DFT results

| Compound | Space group | System | experiment | Theory | Remark | Result |
|---|---|---|---|---|---|---|
| magnesium metasilicate ilmenite | - | - | volume 8.75 Å³/atom (diffraction) | rigid-ion Morse (force field) | - | volume 9.3 Å³/atom |
| Al<sub>4</sub>N<sub>3</sub>F<sub>3</sub> | C2, monoclinic | (100) surface plane, thickness t = 4.1 Å | - | HSE06@PBE | - | electron affinity 3.69 eV |
| Ti<sub>2</sub>AgCu | P4mm, tetragonal | - | - | r2SCAN+SOC | doubtful: it includes the strain energy of another functional's geometry | formation energy -0.08 eV/atom |
| Mg<sub>2</sub>Cu | Fddd, orthorhombic | (010) surface plane, thickness t = 6.7 Å | - | DFT-LDA | doubtful | density of states within about 0.2 eV of the Fermi level 0.475 states/eV per atom |
| MnFeP2S6 | C2 | sheet, 1 layer | - | rev-vdW-DF2 | - | net magnetic moment 0.81 μB/atom |
| Sn4Si3Ge | Cm | - | - | GFN1-xTB (tight binding) | - | volume 27.4 Å³/atom |
| γ-TaNO | - | (100) surface plane, thickness t = 6.2 Å | bulk TaNO (C2/m): optical gap 2.15 eV (roughly, at an unstated temperature) | DFT (PBEsol) | - | calculated band gap 2.37 eV |
| WMoSe4 | Pmma | sheet, 1 layer | - | r2SCAN meta-GGA | doubtful: it includes the strain energy of another functional's geometry | formation energy -0.66 eV/atom |
| Li<sub>2</sub>VAlO<sub>4</sub> | Pmmn, orthorhombic | (100) surface plane, thickness t = 8.1 Å | - | DFT (PBEsol) | - | surface energy 0.71 J/m2 |
| InGaAlAs<sub>3</sub> | P1, triclinic | neutral Al-on-Ga antisite defect (site 2 of 2), 24-atom host supercell | - | HSE06@PBE | - | calculated widest gap near the Fermi level 0.986 eV; calculated gap between filled and empty levels 0.986 eV |
| defect stannite zinc indium selenide | - | (101) surface plane, thickness t = 15.7 Å | - | MACE-MPA-0 (machine-learned potential) | - | surface energy 0.38 J/m2 |
| Li<sub>3</sub>Cl<sub>2</sub>Br | P3m1, trigonal | Se at the Br position (site 1 of 2), x_Se = 12.5% | - | r2SCAN meta-GGA | doubtful | net spin moment of the cell 1 μB |